Computed values

## NaHF2 (space group R-3m)
DFT-PBEsol results
bulk modulus K: 34 GPa

## AgLa (space group Pm$\bar{3}$m)
MACE-MPA-0 (machine-learned potential) results
bulk modulus K: 48 GPa
measured: bulk modulus 48.9 GPa (270 K, from measured elastic constants)